First-principles data

DFT (PBEsol) gives ScAlN2 in P4/mmm (-0.8% biaxial strain in the (100) plane) a lattice constant c of 4.275 Å, a density of 4.239 g/cm³, a mean distance to the nearest neighbour of 2.138 Å, a shortest distance from Sc to its first shell of neighbours of 2.138 Å, a longest distance from Sc to its first shell of neighbours of 2.140 Å and a strain normal to the (100) plane of 0.334 %.
In the lab, unstrained NaNbO3 (lueshite, Pbcm) shows a density of 4.575 g/cm³ (X-ray density). DFT (PBE) predicts that NaNbO3 in R3m (+1.2% biaxial strain in the (11-20) plane) has a lattice constant c of 7.055 Å, a density of 4.199 g/cm³, a mean distance to the nearest neighbour of 2.016 Å, a shortest distance from Na to its first shell of neighbours of 2.533 Å, a longest distance from Na to its first shell of neighbours of 2.587 Å and a strain normal to the (11-20) plane of -0.931 %.
Experiment gives unstrained KScO2 (R-3m) c = 18.3 Å (powder, X-ray diffraction). Experiment gives unstrained KScO2 (α-NaFeO2 type, R-3m) a density of 3.46 g/cm³ (powder). DFT (PBEsol) predicts that KScO₂ in R-3m (+3% uniaxial strain along [1-100]) has a lattice constant c of 18.12 Å, a density of 3.505 g/cm³, a mean distance to the nearest neighbour of 2.280 Å, a shortest distance from O to its first shell of neighbours of 2.143 Å, a longest distance from O to its first shell of neighbours of 2.190 Å and a mean transverse strain of -0.586 %.
DFT (PBEsol) gives Mn2ZrTiO6 in R3 (+1.5% uniaxial strain along [1-100]) a lattice constant c of 14.09 Å, a density of 5.094 g/cm³, a mean distance to the nearest neighbour of 1.983 Å, a shortest distance from Mn to its first shell of neighbours of 2.042 Å, a longest distance from Mn to its first shell of neighbours of 2.332 Å and a mean transverse strain of -0.540 %.
DFT (PBEsol) gives Rb2PtCl4 in P4/mmm a lattice constant c of 4.397 Å, a density of 3.748 g/cm³, a mean distance to the nearest neighbour of 2.606 Å, a shortest distance from Cl to its first shell of neighbours of 2.305 Å and a longest distance from Cl to its first shell of neighbours of 2.305 Å.
As measured, unstrained KAsF6 (R-3) has c = 7.32 Å (single crystal, single-crystal XRD). DFT (PBE) gives rhombohedral KAsF6 in R-3 (-1.5% uniaxial strain along [11-20]) a lattice constant c of 7.416 Å, a density of 3.080 g/cm³, a mean distance to the nearest neighbour of 1.918 Å, a shortest distance from F to its first shell of neighbours of 1.775 Å, a longest distance from F to its first shell of neighbours of 1.776 Å and a mean transverse strain of 0.608 %.
Experiment gives unstrained B13C2 (R-3m) a = 5.67, c = 12.19 Å. Experiment gives unstrained B6.5C (alloy, R-3m) a density of 2.44 g/cm³ (X-ray). DFT (r2SCAN) gives B13C2 in R-3m (+0.75% biaxial strain in the (10-10) plane) a lattice constant c of 12.18 Å, a density of 2.424 g/cm³, a mean distance to the nearest neighbour of 1.643 Å, a shortest distance from C to its first shell of neighbours of 1.440 Å, a longest distance from C to its first shell of neighbours of 1.612 Å and a strain normal to the (10-10) plane of -0.255 %.
DFT (PBEsol) predicts that AgAu₂N in P4/mmm (-1% biaxial strain in the (001) plane) has a lattice constant c of 4.359 Å, a density of 11.44 g/cm³, a mean distance to the nearest neighbour of 2.099 Å, a longest distance from N to its first shell of neighbours of 2.180 Å and a strain normal to the (001) plane of 0.643 %.
DFT (r2SCAN) gives Hf3ZrO8 in P-4m2 (+2% biaxial strain in the (100) plane) a lattice constant c of 10.58 Å, a density of 9.245 g/cm³, a mean distance to the nearest neighbour of 2.048 Å, a shortest distance from O to its first shell of neighbours of 2.034 Å, a longest distance from O to its first shell of neighbours of 2.081 Å and a strain normal to the (100) plane of -1.532 %.
DFT (PBEsol) gives CdFeO₂ in P4/mmm (at 1.5 GPa) (remark: doubtful) a lattice constant c of 3.074 Å.
DFT (PBEsol) predicts that ordered Hf₀.₅Zr₀.₂₅Ti₀.₂₅O₂ in I-4 (-2.4% biaxial strain in the (100) plane) has a lattice constant c of 10.11 Å, a density of 8.249 g/cm³, a mean distance to the nearest neighbour of 1.958 Å, a shortest distance from Ti to its first shell of neighbours of 1.829 Å, a longest distance from Ti to its first shell of neighbours of 1.873 Å and a strain normal to the (100) plane of 1.600 %.
DFT (PBEsol) gives NbW3O8 in Cmmm (+1.5% uniaxial strain along [001]) a lattice constant c of 5.593 Å.
In experiments on unstrained KCo2In9 (P6/mmm), a = 8.791, c = 4.236 Å (293 K, diffraction). DFT (r2SCAN) predicts that KCo2In9 in P6/mmm (-1.5% biaxial strain in the (10-10) plane) has a lattice constant c of 4.171 Å, a density of 7.167 g/cm³, a mean distance to the nearest neighbour of 2.770 Å, a shortest distance from K to its first shell of neighbours of 3.761 Å, a longest distance from K to its first shell of neighbours of 4.397 Å and a strain normal to the (10-10) plane of 1.027 %.
DFT (PBEsol) gives Cu₂AuIn₂ in P3m1 (-1% biaxial strain in the (10-10) plane) a lattice constant c of 5.228 Å, a density of 10.59 g/cm³, a mean distance to the nearest neighbour of 2.574 Å, a shortest distance from In to its first shell of neighbours of 2.536 Å, a longest distance from In to its first shell of neighbours of 2.995 Å and a strain normal to the (10-10) plane of 1.229 %.
DFT (r2SCAN) predicts that CsSnClIBr in P4/mmm (+2.4% uniaxial strain along [100]) has a lattice constant c of 22.06 Å, a density of 3.918 g/cm³, a mean distance to the nearest neighbour of 3.134 Å, a shortest distance from Sn to its first shell of neighbours of 2.711 Å, a longest distance from Sn to its first shell of neighbours of 3.121 Å and a mean transverse strain of -0.278 %.
DFT (PBE) gives SrAuAs in P6₃/mmc (-1.5% biaxial strain in the (10-10) plane) a lattice constant c of 8.477 Å, a density of 7.992 g/cm³, a mean distance to the nearest neighbour of 2.847 Å, a shortest distance from Sr to its first shell of neighbours of 3.340 Å, a longest distance from Sr to its first shell of neighbours of 3.395 Å and a strain normal to the (10-10) plane of 0.921 %.